B3 AlP by r²SCAN+D3(BJ) -> formation energy from the elements -0.74 eV per atom; vs experiment: formation enthalpy = -166.5 kJ/mol (single crystal, 298 K)
Ti5TaN6 [P-3m1] by DFT (PBEsol) -> electronic DOS in a window of about ±0.4 eV centered on the Fermi energy 0.421 states/eV per atom
Ra3CaO4 [Cmmm, #65] by optB86b-vdW -> electron effective mass m* 0.52 m₀
Pb2HgSSe2 [Imm2, #44] by r²SCAN+SOC -> electronic DOS in a window of about ±0.2 eV centered on the Fermi energy 0.083 states/eV per atom
BaCN2 [R-3m, #166], +0.5% biaxial strain parallel to (0001) by DFT (PBEsol) -> cell volume per atom 20.2 A^3/atom
NaAgMgSiTe4 [I-4] by DFT (r2SCAN) -> electron effective mass m* 0.74 m₀
PbGe8Si3 [P3m1, #156] by DFT (PBEsol) (remark: without LO-TO splitting) -> top zone-centre optical mode 379 cm⁻¹
Rh2CuGe [Fm-3m] by DFT (PBEsol) -> cell volume per atom 12.9 A^3/atom
FeCuN [P4/nmm, #129] by r²SCAN+SOC -> net magnetization 1.20 μ_B/atom
ZrAl [P4/mmm] by DFT (r2SCAN) -> formation energy from the elements -0.49 eV per atom; vs experiment: ZrAl (Cmcm): formation enthalpy = -85 kJ/mol
KAlSeTe [I212121, #24], +2.4% axial strain in the [010] direction by DFT (r2SCAN) -> unit cell dimension a 7.297 angstrom, lattice constant b 7.810 angstrom, c-axis length 9.222 angstrom, mass density 3.446 g cm⁻³, average nearest-neighbor distance 2.708 angstrom, shortest center-to-vertex distance in the Te coordination polyhedron 2.634 angstrom
LiY2C3O9F [P-6m2, #187] by vdW-DF2 -> electron effective mass m* 2.09 m₀
PbLaAuSeTe2 [Cmcm, #63], cell parameters taken from PbLaAgSeTe2 by hybrid DFT (HSE06) -> average nearest-neighbor distance 2.878 angstrom, mean Au-site bond distance (CN = 4) 2.748 angstrom
Ag2CuSbO4 [P1] by SevenNet-0 (machine-learned potential) -> softest optical mode frequency at q = 0 (negative if unstable) 31.43 cm⁻¹
HfPdZn4 [P4/mmm, #123] by DFT (r2SCAN) -> cell volume per atom 15.2 A^3/atom
monoclinic ZrMo2O8 [C2/c, #15], -2.25% axial strain in the [001] direction by DFT (r2SCAN) -> E_strain 3.275 meV atom⁻¹, uniaxial stress σ (positive in tension) -3.592 GPa
D022 NbAl3 [I4/mmm, #139] by rev-vdW-DF2 -> electronic DOS in a window of about ±0.4 eV centered on the Fermi energy 0.179 states/eV per atom
NaP3 [R-3m, #166] by DFT (PBEsol) (remark: without LO-TO splitting) -> top zone-centre optical mode 744 cm⁻¹
ZnGaAlS4 [I-4, #82] by rVV10 -> calculated E_gap 2.78 eV
Zr2WTi3 [R-3m, #166] by vdW-DF2 -> cell volume per atom 20.0 A^3/atom
Sr2NiCuSb2 [P-6m2, #187], +2.4% biaxial strain parallel to (0001) by HISS+SOC -> electronic DOS in a window of about ±0.2 eV centered on the Fermi energy 0.238 states/eV per atom, E_strain 13.62 meV atom⁻¹, ⟨σ∥⟩ (tension positive) 3.378 GPa
ordered Zr0.5Ti0.5PdCuAl [P-4m2, #115] by DFT (PBEsol) -> bulk modulus 157 GPa
La3AlO [P4/mmm, #123] by MACE-MPA-0 (machine-learned potential) -> elastic stiffness constant C44 31.50 GPa, Voigt-Reuss-Hill Poisson ratio ν_VRH 0.332, vL (polycrystal) 3.654 km/s, shear sound speed (polycrystalline) 1.831 km/s, θD from elastic constants 210.8 K
TiPtAu [P4/nmm, #129] by hybrid DFT (HSE06) -> formation energy from the elements -0.83 eV per atom
SrMoF6 [I4/m, #87], +2% axial strain in the [110] direction by hybrid DFT (HSE06) -> calculated E_gap 2.24 eV
CaMgAsCl [R-3m, #166], at 3 GPa by HSE06+D3 (remark: without LO-TO splitting) -> top zone-centre optical mode 316 cm⁻¹
Y8Si5C [I-4, #82] by PET-OMat-S (machine-learned potential) -> formation energy from the elements -0.62 eV per atom
zinc-blende CdSe [F-43m, #216] by hybrid DFT (HSE06) -> cell volume per atom 29.0 A^3/atom; vs experiment: CdSe (P63mc): volume = 28.05 Å³/atom (diffraction)
MgHfCu4 [F-43m, #216] by optPBE-vdW -> Voigt-Reuss-Hill Poisson ratio ν_VRH 0.295, vL (polycrystal) 4.680 km/s, shear sound speed (polycrystalline) 2.522 km/s, θD from elastic constants 342.4 K
TiCr3 [Immm, #71] by hybrid DFT (HSE06) -> calculated E_gap 0.00 eV
AlN [Fm-3m, #225], -2% biaxial strain parallel to (110) by DFT (PBEsol) -> static dielectric constant 16.3; vs experiment: unstrained AlN (wurtzite, P63mc): static permittivity = 9.14
ordered Mg0.8Zn0.2O [I4/mmm, #139], (001) biaxial strain, ε∥ = +2.4%, ε⊥ = 0 by DFT (r2SCAN) -> average nearest-neighbor distance 2.099 angstrom, shortest center-to-vertex distance in the O coordination polyhedron 2.091 angstrom, longest O bond length in the first coordination shell 2.158 angstrom